1. YbC6 (P63/mmc, no. 194), -2.25% (0001) biaxial strain, out-of-plane dimension fixed: PBEsol (remark: without LO-TO splitting) highest phonon wavenumber at q = 0 (without LO–TO splitting) 1634 cm-1 [measured: unstrained YbC6 (stage-1 graphite intercalation compound, P63/mmc): highest zone-centre phonon 1515 cm⁻¹ (300 K, micro-Raman)]